First-principles data

Mo2GaC (space group P-6m2) by PBEsol -> volume per atom 12.8 Å³/atom
tetragonal La<sub>2</sub>Mn<sub>2</sub>O<sub>3</sub>S<sub>2</sub> (space group I4/mmm) by r2SCAN (remark: not the ground state) -> volume per atom 17.1 Å³/atom
tetragonal Zn<sub>3</sub>SnTe<sub>4</sub> (space group I-42m) by AM05 -> volume per atom 32.0 Å³/atom
tetragonal CaZnPtGe<sub>2</sub> (space group I-4m2) by r2SCAN -> volume per atom 18.6 Å³/atom
BaCaLa2Au (space group P4/mmm) by PBEsol -> volume per atom 40.2 Å³/atom
PtIn2 (space group Fm-3m), +0.75% uniaxial strain along [110] by r2SCAN -> volume per atom 22.0 Å³/atom [lab value: unstrained PtIn2 (Fm-3m): volume 21.48 Å³/atom (diffraction)]
InAlSn2 (space group P4/mmm) by r2SCAN -> volume per atom 24.7 Å³/atom
cubic MnGa<sub>4</sub> (space group Im-3m), +2% biaxial strain parallel to (111) by MACE-MPA-0 (machine-learned potential) -> volume per atom 18.4 Å³/atom